We ran HSE on Al4Co2Mn (R-3m, rhombohedral) and found that its calculated band gap is 0.00 eV.
We ran HSE on SiC2O4 (C2/c, monoclinic) and found that its calculated band gap is 2.68 eV.
When Pb2Ag2Sr (P4/nmm, tetragonal) (in the SrAg2Sn2 lattice) is calculated with r²SCAN, the calculated band gap is 0.00 eV.
We ran HSE on Pt2RhFe3 (P3m1, trigonal) and found that its calculated band gap is 0.00 eV.
When Al2Tl2Li4Se3S5 (P1, triclinic) is calculated with ωB97X, the calculated band gap is 7.18 eV.
When FeLaO3 (R-3c, rhombohedral) (up-down-up-down spin configuration) is calculated with HSE, the calculated band gap is 3.60 eV.
We ran MS-B86bl on NbBaN2O8 (P-3m1, trigonal) and found that its calculated band gap is 0.00 eV.
When CSe2 (Cmce, orthorhombic) is calculated with HSE06+D3, the calculated band gap is 3.22 eV.
We ran HSE06+D3(BJ) on Te4As3PS2 (Cm, monoclinic) and found that its calculated band gap is 0.75 eV.
When PtS2 (R-3m, rhombohedral) (at p = 8 GPa) is calculated with HSE06+D3, the calculated band gap is 1.43 eV. When PtS2 (P-3m1) at ambient pressure is measured, the band gap is 0.95 eV.
We ran HSE on HfLu2MgO6 (R3, rhombohedral) and found that its calculated band gap is 6.37 eV.
We ran HISS+SOC on Zn2Pb2SSe3 (R3m, rhombohedral) (in the Pb2Cd2SSe3 lattice) and found that its calculated band gap is 1.26 eV.
When Zr3HfSe12 (Cm, monoclinic) is calculated with HSE06+D3, the calculated band gap is 1.16 eV.
When KAuSe2 (P4/mbm) is calculated with evGW0@r2SCAN, the calculated band gap is 2.15 eV.
We ran HSE on BiAg2LiCl6 (R3, rhombohedral) and found that its calculated band gap is 4.34 eV.
We ran HSE on Zr3HfO8 (I-42m, tetragonal) (+0.75% (100) biaxial strain) and found that its calculated band gap is 5.68 eV.
When C7H5P (Pc, monoclinic) (under uniaxial strain of -0.5% in the [010] direction) is calculated with rVV10, the calculated band gap is 2.62 eV.
We ran HSE on PtZnF6 (P-31c, trigonal) and found that its calculated band gap is 4.33 eV.
When Sn2In2Au5 (P-3m1, trigonal) (at p = 2 GPa) is calculated with LDA (remark: doubtful: it relaxed to a cell whose proportions differ from the given one's by over 8%), the calculated band gap is 0.00 eV.
We ran LDA on WTe2 (P63mc, hexagonal) and found that its calculated band gap is 0.00 eV. Experiment gives WTe2 (1T' monolayer, Pmn21) a band gap of 0.06 eV (monolayer, film, doped, ARPES).
When C8H10N2O6 (P1) (at 1.5 GPa) is calculated with HSE06+D3, the calculated band gap is 4.34 eV.
We ran HSE on Mo2W5Nb (P42/mmc, tetragonal) and found that its calculated band gap is 0.00 eV.
We ran r2SCAN+D3(BJ) on C16H4F6P2Te2 (P-1, triclinic) and found that its calculated band gap is 1.25 eV.
We ran evGW0@r2SCAN on W2SSe2Te (P3m1, trigonal) (+1.6% (0001) biaxial strain) and found that its calculated band gap is 0.86 eV.
When Nb2BaLi2O7 (I4/mmm, tetragonal) is calculated with evGW0@PBEsol, the calculated band gap is 3.35 eV.
When MnZr2 (I4/mmm, tetragonal) is calculated with r²SCAN, the calculated band gap is 0.00 eV.
We ran PBE0@PBE on Cd5SeTe4 (I-4, tetragonal) ([110]–[001] shear strain: +6.75%) and found that its calculated band gap is 1.73 eV. Experimentally, unstrained Cd5SeTe4 (alloy, F-43m) has a band gap of 1.43 eV (photoluminescence).
We ran B3PW91 on V2S5 (Pmmn, orthorhombic) and found that its calculated band gap is 1.68 eV.
We ran HSE on Ba6MgAu (I4/mmm) and found that its calculated band gap is 0.00 eV.
When HgNi2Co (P4/mmm, tetragonal) (in the CoNi2Zn lattice) is calculated with MS-B86bl, the calculated band gap is 0.00 eV.
When Os7W6 (R-3m, rhombohedral) (in the W6Fe7 lattice) is calculated with HSEsol, the calculated band gap is 0.00 eV.
We ran SCAN0 on CuAgAl2S3Te (P1) (P1 order with 67% unlike pairs) and found that its calculated band gap is 3.44 eV.